WGeSi, film, in (100) orientation,, film thickness ~8 Å; GGA-PBEsol; lattice parameter a 3.256 Å; length of lattice vector b 8.016 Å; average nearest-neighbor distance 2.579 Å; distance between the outermost atomic planes 6.681 Å
PdRuSi4 in R-3m, germanium-for-silicon substitution (Ge_Si) (10-fold site), 1 out of 16; GGA-PBE; lattice parameter a 4.060 Å; c-axis length 19.98 Å; mean dopant–neighbour distance over the 10 closest atoms 2.732 Å; ΔV_atom/V_atom 0.962 %
L10 PdZn in P4/mmm; GGA-PBE; lattice parameter a 2.914 Å; c-axis length 3.399 Å; density 9.885 g/cm^3; average nearest-neighbor distance 2.671 Å; minimum atomic pair distance r_min 2.671 Å; vs experiment: a = 2.899, c = 3.346 Å (diffraction)
Al3InN4 in P-43m, C substituting for N, 1 in 16; GGA-PBEsol; lattice parameter a 4.540 Å; mean dopant–neighbour distance over the 4 closest atoms 2.024 Å; ΔV_atom/V_atom 0.947 %
FeCo3B2 in Fmm2, Cu substituting for Fe, 1 in 6; GGA-PBE; lattice parameter a 4.223 Å; length of lattice vector b 7.135 Å; c-axis length 7.025 Å; mean dopant–neighbour distance over the 15 closest atoms 2.491 Å; ΔV_atom/V_atom 0.063 %
TiHfSi4 in C2/m; GGA-PBE; lattice parameter a 14.10 Å; length of lattice vector b 3.619 Å; c-axis length 7.247 Å; density 6.084 g/cm^3; average nearest-neighbor distance 2.525 Å; lattice parameter β (conventional cell) 90.08 °
Si2CGe in P3m1, boron-for-carbon substitution (B_C) (site 2 of 2), 1 out of 8; r²SCAN; lattice parameter a 3.467 Å; c-axis length 11.79 Å; mean dopant–neighbour distance over the 4 closest atoms 2.055 Å; ΔV_atom/V_atom 0.483 %
Zr3CN2 in P-3m1, tantalum-for-zirconium substitution (Ta_Zr) (next to 6 N), with 8.33% tantalum; GGA-PBE; lattice parameter a 3.262 Å; c-axis length 7.974 Å; mean dopant–neighbour distance over the 6 closest atoms 2.236 Å; ΔV_atom/V_atom -1.081 %
MoWN in I41md, boron-for-nitrogen substitution (B_N), with 10% boron; GGA-PBEsol; lattice parameter a 4.247 Å; c-axis length 7.938 Å; mean dopant–neighbour distance over the 6 closest atoms 2.128 Å; ΔV_atom/V_atom 0.638 %
Mg2HgS2Se in P3m1; GGA-PBEsol; lattice parameter a 4.119 Å; c-axis length 10.05 Å
Bi3As5 in R3m; GGA-PBE; lattice parameter a 8.292 Å
TiMoSi4 in F222, Nb substituting for Mo, 1 in 6; GGA-PBEsol; lattice parameter a 4.669 Å; length of lattice vector b 8.178 Å; c-axis length 8.536 Å; mean dopant–neighbour distance over the 10 closest atoms 2.664 Å; ΔV_atom/V_atom 0.705 %
Td-tungsten ditelluride; PBE+D3(BJ); lattice parameter a 3.488 Å; length of lattice vector b 6.265 Å; c-axis length 13.60 Å; vs experiment: a = 3.477, b = 6.249, c = 14.018 Å (single crystal, 113 K, single-crystal X-ray diffraction, on the paper's own axes)
PbSb2Te4, free-standing 2D crystal; GGA-PBEsol; lattice parameter a 4.305 Å; distance between the outermost atomic planes 11.11 Å
hafnium nitride (HfN) in P63/mmc, zirconium-for-hafnium substitution (Zr_Hf), -3% equibiaxial strain parallel to (0001), Zr doping level 12.5%; GGA-PBE; lattice parameter a 3.056 Å; c-axis length 5.533 Å; mean dopant–neighbour distance over the 6 closest atoms 2.258 Å; ΔV_atom/V_atom 0.155 %
CaMgF4 in P4/mmm; r²SCAN; lattice parameter a 3.650 Å; c-axis length 5.256 Å
ReW6 in C2/m, vanadium-for-tungsten substitution (next to 2 Re and 6 W), with 8.33% vanadium; r²SCAN; lattice parameter a 18.06 Å; length of lattice vector b 4.443 Å; c-axis length 2.729 Å; mean dopant–neighbour distance over the 8 closest atoms 2.706 Å; ΔV_atom/V_atom -1.181 %
TiHfSe2Te2 in P2/m, bromine-for-selenium substitution (Br_Se), 1 out of 8; PBE+D3(BJ); lattice parameter a 6.395 Å; length of lattice vector b 3.670 Å; c-axis length 6.435 Å; mean dopant–neighbour distance over the 3 closest atoms 2.762 Å; ΔV_atom/V_atom 1.452 %
rhombohedral aluminum carbide, phosphorus-for-carbon substitution (P_C) (5-fold site), 1 out of 12; GGA-PBE; lattice parameter a 3.409 Å; c-axis length 25.52 Å; mean dopant–neighbour distance over the 5 closest atoms 2.286 Å; ΔV_atom/V_atom 4.979 %
SnSiO4 in C2221; GGA-PBEsol; lattice parameter a 7.208 Å; length of lattice vector b 7.235 Å; c-axis length 7.477 Å
Al6WTi in P4/mmm, hafnium-for-titanium substitution (Hf_Ti), 1 out of 4; GGA-PBE; lattice parameter a 3.832 Å; c-axis length 8.497 Å; mean dopant–neighbour distance over the 12 closest atoms 2.842 Å; ΔV_atom/V_atom 1.217 %
rhodium dioxide (RhO2) in P42/mnm; r²SCAN; lattice parameter a 4.488 Å; c-axis length 3.092 Å; density 7.193 g/cm^3; average nearest-neighbor distance 1.947 Å; minimum atomic pair distance r_min 1.947 Å; vs experiment: a = 4.489, c = 3.09 Å (rutile), density 7.2 g/cm³ (tetragonal, 298 K)
ScBC, film, in (11-20) orientation,, film thickness ~7 Å; GGA-PBEsol; lattice parameter a 5.022 Å; length of lattice vector b 7.188 Å; average nearest-neighbor distance 1.886 Å; distance between the outermost atomic planes 6.263 Å
In3GaSe3S in P3m1, Sn substituting for In (next to 1 In and 3 S), under -2% of biaxial strain in the (0001) plane (on the ordered crystal's own axes), 8.33% Sn; PBE+D3(BJ); lattice parameter a 3.842 Å; c-axis length 16.67 Å; mean dopant–neighbour distance over the 4 closest atoms 2.621 Å; ΔV_atom/V_atom 0.053 %
InTeI in P21/c; r2SCAN+D3(BJ); lattice parameter a 7.693 Å; length of lattice vector b 8.124 Å; c-axis length 7.718 Å; density 5.600 g/cm^3; average nearest-neighbor distance 2.893 Å; lattice parameter β (conventional cell) 114.8 °; vs experiment: a = 8.076, b = 7.731, c = 8.407 Å (on the paper's own axes), density 5.07 g/cm³ (monoclinic, experimental density, not X-ray)
rock-salt gallium nitride in Fm-3m; GGA-PBE; lattice parameter a 4.273 Å; density 7.127 g/cm^3; average nearest-neighbor distance 2.137 Å; N–neighbour distance averaged over the 6 closest atoms 2.137 Å; vs experiment: GaN (wurtzite, P63mc): density 6.15 g/cm³ (300 K)
TiClF in P63/mmc; LDA; lattice parameter a 4.039 Å; c-axis length 7.748 Å; density 3.103 g/cm^3; average nearest-neighbor distance 2.069 Å; minimum atomic pair distance r_min 1.937 Å
InBNSb in P3m1, at a (0001) biaxial strain of -1.2%, indices referred to the ordered structure's axes; GGA-PBEsol; lattice parameter a 3.555 Å; c-axis length 6.146 Å
Al4In3Sr11 in Fm-3m; GGA-PBEsol; lattice parameter a 17.31 Å
Al3InO6 in R3; GGA-PBE; lattice parameter a 5.004 Å; c-axis length 13.46 Å
Ga2TeSe in P63mc, arsenic-for-selenium substitution (As_Se), 1 out of 8; r2SCAN+D3(BJ); lattice parameter a 3.934 Å; c-axis length 16.25 Å; mean dopant–neighbour distance over the 3 closest atoms 2.441 Å; ΔV_atom/V_atom -1.390 %
tantalum carbide (TaC) in P63mc; GGA-PBEsol; lattice parameter a 3.407 Å; c-axis length 16.42 Å